{"formula": "TiLi2TeO6", "sg": "Pnn2, No. 34", "xc": "hybrid DFT (HSE06)", "calculated least direct gap [eV]": 4.24, "calculated band gap with spin-orbit coupling [eV]": 4.24, "experiment": "band gap 3.67 eV"}